First-principles data

monoclinic Ta₂ZrC₃ (C2/c) / DFT (PBEsol) / atomic volume: 11.4 Å³ per atom
monoclinic ordered Sn₀.₅Ge₀.₅Se (P2₁/c) / r2SCAN+rVV10 / atomic volume: 25.6 Å³ per atom
cubic PdTi₆Sb (Pm3̄) / r2SCAN meta-GGA / atomic volume: 16.8 Å³ per atom
tetragonal CsF₂ (I4/mmm) / HISS+SOC / atomic volume: 20.9 Å³ per atom
triclinic BiPbPO₅ (P1̄) / HSE06 hybrid DFT / atomic volume: 15.7 Å³ per atom
tetragonal Co₅V₂Ta (I4/mmm) / DFT (PBEsol) / atomic volume: 11.4 Å³ per atom
cubic Se (Pm3̄m) / PET-OMat-S (machine-learned potential) / atomic volume: 22.8 Å³ per atom [measured: Se (P21/c): volume 29.81 Å³/atom (299 K, diffraction)]
tetragonal PbMg₂SiP₄ (I4̄) / r2SCAN meta-GGA / atomic volume: 23.5 Å³ per atom